Computed values

[DFT (PBEsol)] Bi2GaSbTe6, sulfur-for-tellurium substitution (site 5 of 6) in a sheet, sublattice concentration 1/12 (remark: doubtful: the cells may differ in a second way, such as a distortion that only some of them made, so their differences needn't come from the stated change): calculated widest gap near the Fermi level = 0.467 eV
[PBE0-1/3] orthorhombic CaLu2O4 [Cmcm], antimony-for-calcium substitution, sublattice concentration 1/4 (remark: doubtful): calculated widest gap near the Fermi level = 3.025 eV
[HSE06 hybrid DFT] monoclinic Na3FeF6 (sodium hexafluoroferrate(III)) [P21/c]: calculated widest gap near the Fermi level = 5.365 eV, calculated gap between filled and empty levels = 5.365 eV, largest spin moment on one atom = 4.262 μB
[HSE06 hybrid DFT] Ga7N2P2As3 [P1], neutral N-on-P antisite (site 1 of 2), 28-atom cell: calculated widest gap near the Fermi level = 0.710 eV, calculated gap between filled and empty levels = 0.710 eV
[rev-vdW-DF2] PbB2O3F2 [P31m], neutral F vacancy, 24-atom cell: calculated widest gap near the Fermi level = 3.932 eV, calculated gap between filled and empty levels = 0.108 eV
[r2SCANh] CrVO4-type PVO4 [Cmcm] (remark: not the ground state): calculated widest gap near the Fermi level = 2.031 eV, calculated gap between filled and empty levels = 2.031 eV, largest spin moment on one atom = 1.888 μB; vs measured: ordered moment 0.8 μB (for V, 2 K, neutron powder diffraction)
[vdW-DF3-opt2] rutile SnO2 [P42/mnm]: calculated widest gap near the Fermi level = 0.745 eV, calculated gap between filled and empty levels = 0.745 eV; vs measured: band gap 3.7 eV (rutile, 0 K)
[HLE16] Pb4Sn3S4Se3 [Cm], Sb substituting for S (site 3 of 4), 1 in 12: calculated widest gap near the Fermi level = 0.742 eV, calculated gap between filled and empty levels = 0.000 eV
[DD-r2SCANH] Ba2TaN3 [C2/c], P substituting for N (site 1 of 4), 1 in 12: calculated widest gap near the Fermi level = 2.984 eV, calculated gap between filled and empty levels = 2.984 eV
[r2SCAN meta-GGA] orthorhombic Al3NP2 [Imm2], carbon-for-nitrogen substitution, sublattice concentration 1/9: calculated widest gap near the Fermi level = 0.630 eV, calculated gap between filled and empty levels = 0.000 eV
[DFT-LDA] rhombohedral Cd5Te7Zn2 [R3m]: calculated widest gap near the Fermi level = 0.523 eV, calculated gap between filled and empty levels = 0.523 eV
[r2SCAN meta-GGA] tetragonal BaCe2S5Zn [I4/mcm]: calculated widest gap near the Fermi level = 1.004 eV, calculated gap between filled and empty levels = 0.154 eV
[HSE06 hybrid DFT] K2NiF4-type barium orthostannate, phosphorus-for-oxygen substitution (next to 2 Sn), sublattice concentration 1/20: calculated widest gap near the Fermi level = 1.504 eV, calculated gap between filled and empty levels = 1.378 eV, net spin moment of the cell = 1 μB, largest spin moment on one atom = 0.472 μB
[HSE06 hybrid DFT] Cd2HgZn3S6 [Pm], neutral Cd-on-Zn antisite (site 1 of 3), 24-atom cell: calculated widest gap near the Fermi level = 1.979 eV, calculated gap between filled and empty levels = 1.979 eV
[DD-RSH-CAM] tetragonal Bi2O2Se (bismuth oxyselenide) [I4/mmm], yttrium-for-bismuth substitution, sublattice concentration 1/10: calculated widest gap near the Fermi level = 1.448 eV, calculated gap between filled and empty levels = 1.448 eV
[HSE06 hybrid DFT] rock-salt gallium(III) nitride, europium-for-gallium substitution, sublattice concentration 1/27 (remark: doubtful): calculated widest gap near the Fermi level = 2.072 eV; vs measured: undoped GaN (2H, P63mc): band gap 3.39 eV (300 K)